Simulation summary

BaSrO2 (space group R-3m), (11-20) surface, 9.6 Å film | r²SCAN | VBM depth below vacuum 2.9 eV
CdHg2Zn3Se6 (space group No. 8) | MACE-MPA-0 (machine-learned potential) (remark: without LO-TO splitting) | highest optical phonon frequency at Γ 192 cm⁻¹
wurtzite MgTe (11-20) surface, d_slab = 16.0 Å | HSE06@PBE | theoretical VBM–CBM gap 3.4 eV; vs measured: bulk MgTe (β, wurtzite, P63mc): band gap = 3.49 eV (direct)
In2S2Se (space group C2), (100) surface, 9.9 Å film | PET-OMat-S (machine-learned potential) | surface energy σ 0.2 J/m^2
corundum-type Lu2S3 (0001) surface, d_slab = 9.0 Å | PET-OMat-S (machine-learned potential) | surface energy σ 0.2 J/m^2
CaCu5-type LaCo5 (space group No. 191) | MACE-MPA-0 (machine-learned potential) | average volume per atom 15 Å3/atom; vs measured: volume = 14.96 Å³/atom (diffraction)
Hf2ZrNbO8 (space group No. 38), v_O[0] (site 2 of 6), supercell size: 24 atoms, reference: pure elements | MACE-MPA-0 (machine-learned potential) | formation energy 5.4 eV
ordered PtSn0.5Si0.5 (100) surface (space group No. 31), d_slab = 7.2 Å | LDA (remark: doubtful) | mean density of states in a window of roughly ±0.2 eV centred on E_F 0.368 states/eV per atom
FeTeS (space group No. 31) | PBEsol | formation energy from the elements -0.4 eV/atom
ZrSnSe4, Ga_Sn in a sheet, site fraction 1/6 | PBEsol | work function φ 6.0 eV
CoZn (10-10) surface (space group No. 194), d_slab = 6.8 Å | WC | net magnetization 0.7 μB/atom
MgZn2Se3 (space group No. 44) | PBE | theoretical VBM–CBM gap 1.7 eV
Ta2O5 (010) surface (space group No. 59), d_slab = 13.1 Å | optB86b-vdW | VBM depth below vacuum 5.8 eV
ordered W0.5Mo0.5Te2 (space group No. 51), sheet, 2-layer slab | optB88-vdW | E_vac − E_CBM 3.8 eV
MoReSe4 (space group No. 8) | rev-vdW-DF2 | average volume per atom 20 Å3/atom
Te-I (10-11) surface, d_slab = 8.4 Å | HSE06 | theoretical VBM–CBM gap 0.0 eV; vs measured: bulk Te (P3221): band gap = 0.33 eV
GaBAl6N8 (space group No. 6) | PBEsol | electron effective mass m* 0.34 m0
ordered CdInAl0.5Ga0.5O4 (space group No. 160) | PBEsol | density 6.457 g/cm^3 | mean nearest-neighbour distance 2.016 Å | length of lattice vector a 3.348 Å | c-axis length 53.97 Å | mean interatomic distance between aluminum and its 5 nearest neighbouring atoms 1.904 Å | mean interatomic distance between gallium and its 5 nearest neighbouring atoms 1.942 Å
HfTiC2 (space group P4/mmm), O substituting for C (next to 2 Hf and 4 Ti), 1 in 16 | PBEsol | length of lattice vector a 3.169 Å | c-axis length 4.442 Å | mean dopant–neighbour distance over the 6 closest atoms 2.291 Å | volume change per atom -0.040 %
ordered Na0.5Li0.5H2N (010) surface (space group No. 43), d_slab = 6.3 Å | PBEsol+D3(BJ) | VBM depth below vacuum 3.9 eV
Si2GeC (space group No. 6) | PBE | mean interatomic distance between germanium and its 4 nearest neighbouring atoms 2.267 Å | mean interatomic distance between carbon and its 4 nearest neighbouring atoms 2.006 Å
Sc2OSeTe (space group R3m), (11-20) surface, 3.7 Å film | PBE | theoretical VBM–CBM gap 1.4 eV
MgHf2N3I (space group No. 123), Bi_Mg, site fraction 1/4 | PBE | mean density of states in a window of roughly ±0.4 eV centred on E_F 0.255 states/eV per atom
Hf2Ta3C5 (space group No. 12), Ta_Hf[0], cell size N_atoms = 30 | r²SCAN | mean density of states in a window of roughly ±0.4 eV centred on E_F 0.252 states/eV per atom
Si7C (space group No. 38) | PBE | mean density of states in a window of roughly ±0.4 eV centred on E_F 0.112 states/eV per atom
HfSnPt2S8 (space group No. 12) | MACE-MPA-0 (machine-learned potential) (remark: doubtful: it includes the strain energy of another functional's geometry) | formation energy from the elements -0.6 eV/atom
2H-SnS2, sheet, thickness 1 layer | rVV10 | energy of cleavage 0.3 J/m^2
Cd2P3I (space group C2/c), (001) surface, 7.4 Å film | PBE | E_vac − E_CBM 4.5 eV
Al3NO3 (space group No. 166), v_Al[0] (next to 1 N and 3 O), cell size N_atoms = 28 | SCAN | total magnetization of the cell 3 μ_B | highest spin moment of any atom 0.709 μ_B
MnS (space group No. 225) | PBE | mean density of states in a window of roughly ±0.4 eV centred on E_F 0.445 states/eV per atom | spin polarization near E_F -0.70 % | highest spin moment of any atom 4.444 μ_B; vs measured: MnS (α, Fm-3m): ordered moment = 5 μB (for Mn, low temperature, neutron diffraction)
hexagonal CsCdBr3 (10-10) surface, d_slab = 19.8 Å | RPBE | theoretical E_g (direct) 3.189 eV; vs measured: bulk CsCdBr3 (P63/mmc): optical gap = 4.1 eV (experimental value quoted from earlier work)
MgAl4 (10-11) surface (space group No. 166), d_slab = 7.6 Å | PET-MAD-S 1.6 (machine-learned potential) | surface energy σ 0.9 J/m^2